Simulation summary

Task: estimate the MS1 result for orthorhombic carbon ditelluride [Pbcn] (0.5 GPa).
Answer: calculated smallest direct gap 0.846 eV

Q: What does optB88-vdW give for orthorhombic ordered CaIn3Si0.5Ge0.5 [Amm2]?
A: The density of states within about 0.2 eV of the Fermi level is 0.375 states/eV per atom.

Task: estimate the r2SCAN result for trigonal Ca3FeNb2O9 [P-3m1].
Answer: volume 12.4 Å³/atom

Task: estimate the r2SCAN result for orthorhombic ordered Cu2CaSi0.5Ge0.5S4 [Amm2].
Answer: energy of formation -0.95 eV/atom

Task: estimate the optB88-vdW result for orthorhombic Al2NbW5 [Cmmm].
Answer: density of states within about 0.4 eV of the Fermi level 0.721 states/eV per atom

Task: estimate the MACE-MPA-0 (machine-learned potential) result for tetragonal ScIrRuB2 [I-4m2].
Answer: lowest optical phonon at the zone centre (negative if imaginary) 129.0 cm⁻¹

Q: What does PBEsol give for cubic Li2BeSn [F-43m]?
A: The Poisson's ratio (Hill average) is 0.168, the longitudinal speed of sound in a polycrystal is 5.328 km/s, the transverse speed of sound in a polycrystal is 3.367 km/s and the elastic Debye temperature is 451.1 K.

Q: What does rev-vdW-DF2 give for rhombohedral H4GeNI3 [R3] (remark: doubtful: it relaxed to a cell whose proportions differ from the given one's by over 8%)?
A: The energy of formation is -0.52 eV/atom.

Q: What does optB86b-vdW give for rhombohedral Ti2Te3 [R-3] (remark: doubtful: it includes the strain energy of another functional's geometry)?
A: The energy of formation is -0.74 eV/atom.

Q: What does r2SCAN give for zinc blende cuprous bromide?
A: The bulk modulus is 50 GPa.
Experimentally, CuBr (F-43m) has a bulk modulus of 36.6 GPa (powder, high-pressure neutron diffraction).

Task: estimate the PBEsol result for PtCoNi2Al4 [Amm2].
Answer: energy of formation -0.73 eV/atom

Task: estimate the PBEsol result for Sr2MgNbO6 [C2/m] (+3% biaxial strain in the (001) plane, other dimensions held).
Answer: calculated band gap 0.00 eV

Q: What does HSEsol give for orthorhombic ZrSPo [Pnma] (uniaxial strain ∥ [100]: +3%)?
A: The calculated band gap is 0.00 eV.

Task: estimate the PET-OMat-S (machine-learned potential) result for tetragonal ZrNiGe2 [P4/nmm].
Answer: elastic constant C44 82.26 GPa, Poisson's ratio (Hill average) 0.271, longitudinal speed of sound in a polycrystal 5.136 km/s, transverse speed of sound in a polycrystal 2.878 km/s and elastic Debye temperature 375.8 K

Q: What does r2SCAN+D3(BJ) give for monoclinic TaPtSe4 [P2/m] (1 GPa)?
A: The density of states within about 0.2 eV of the Fermi level is 0.516 states/eV per atom.

Task: estimate the PBEsol result for trigonal Rb2CuNiCl6 [P-3m1].
Answer: spin polarisation near the Fermi level -16.31 % and largest spin moment on one atom 1.283 μB

Task: estimate the PBEsol result for tetragonal LiNbPt2 [P4/mmm].
Answer: elastic constant C13 108.8 GPa, elastic constant C44 111.7 GPa, Poisson's ratio (Hill average) 0.261, longitudinal speed of sound in a polycrystal 4.323 km/s, transverse speed of sound in a polycrystal 2.459 km/s and elastic Debye temperature 336.4 K

Q: What does PBEsol give for rhombohedral NaYIn2Br6 [R3] (remark: without LO-TO splitting)?
A: The top optical phonon is 187 cm-1.

Q: What does LDA give for AlB2-type CrB2 [P6/mmm]?
A: The density of states within about 0.2 eV of the Fermi level is 0.827 states/eV per atom, the mean Fermi velocity is 2.963 10⁵ m/s, the largest spin moment on one atom is 0.000 μB and the spin polarisation near the Fermi level is 58.04 %.
As measured, it has an ordered moment of 0.5 μB (hexagonal C32 (AlB2-type), single crystal, for Cr, neutron scattering).

Task: estimate the rMS-RPBEl result for tetragonal Pb3HgTe4 [P4/mmm] (8 GPa) (remark: doubtful: the average over energy may be far from the value at the Fermi level itself, and can even change the other way).
Answer: density of states within about 0.2 eV of the Fermi level 0.277 states/eV per atom

Q: What does SevenNet-0 (machine-learned potential) give for orthorhombic Cu2PbSeTe2 [Cmc21]?
A: The bulk modulus is 40 GPa.

Task: estimate the PBEsol+D3(BJ) result for Ca2PbI6 [P-31m] (remark: doubtful).
Answer: mean electron mass 0.55 m_e

Q: What does DD-r2SCANH give for orthorhombic CClN [Pmmn] (4.5 GPa)?
A: The calculated smallest direct gap is 8.927 eV.

Q: What does SevenNet-l3i5 (machine-learned potential) give for trigonal ordered Cd0.25Hg0.5Zn0.25S [P3m1]?
A: The elastic constant C44 is 13.43 GPa, the Poisson's ratio (Hill average) is 0.369, the longitudinal speed of sound in a polycrystal is 3.566 km/s, the transverse speed of sound in a polycrystal is 1.624 km/s and the elastic Debye temperature is 186.1 K.

Task: estimate the PBEsol result for tetragonal Sc4AsSe3 [I4/mmm].
Answer: elastic constant C33 202.4 GPa, elastic constant C44 31.56 GPa, Poisson's ratio (Hill average) 0.269, longitudinal speed of sound in a polycrystal 5.493 km/s, transverse speed of sound in a polycrystal 3.086 km/s and elastic Debye temperature 378.6 K

Q: What does HSE12s+SOC give for orthorhombic Lu2ZnGe2 [Immm]?
A: The calculated band gap is 0.00 eV.

Task: estimate the PET-OMat-S+D3(BJ) (machine-learned potential) result for rhombohedral ordered InTe0.5Se0.25S0.25 [R3m] (+1.5% (0001) biaxial strain).
Answer: volume 31.9 Å³/atom

Task: estimate the WC result for tetragonal ScAgZn6 [P4/mmm].
Answer: density of states within about 0.2 eV of the Fermi level 0.293 states/eV per atom

Task: estimate the r2SCAN result for Ruddlesden-Popper Ca3Ti2O7.
Answer: calculated band gap 2.87 eV
Experiment gives it a band gap of 3.94 eV (single crystal, 300 K, optical absorption).

Q: What does SevenNet-l3i5 (machine-learned potential) give for CoPd [R-3m] (at 12 GPa)?
A: The volume is 12.7 Å³/atom.

Task: estimate the HSE06 result for orthorhombic Ti6MoAl5 [Cmmm].
Answer: energy of formation -0.37 eV/atom

Q: What does PET-OMat-S (machine-learned potential) give for hexagonal RhCu7 [P-6m2]?
A: The shear modulus (Hill average) is 26.09 GPa, the Young's modulus (Hill average) is 73.35 GPa, the elastic constant C11 is 195.4 GPa, the elastic constant C12 is 137.6 GPa, the elastic constant C13 is 62.90 GPa and the elastic constant C33 is 252.8 GPa.